Simulation summary

PET-MAD-S 1.6 (machine-learned potential) gives Cd<sub>2</sub>Au (I4/mcm, No. 140) (remark: without LO-TO splitting) an ω<sub>max</sub>(Γ) of 194 cm⁻¹.
Experimentally, HfSiO4 (I41/amd) has a volume of 10.73 Å³/atom (diffraction). PET-OMAD-S+D3(BJ) (machine-learned potential) gives HfSiO<sub>4</sub> (hafnium silicate) (Cmmm, No. 65) an average volume per atom of 10.0 Å³/atom.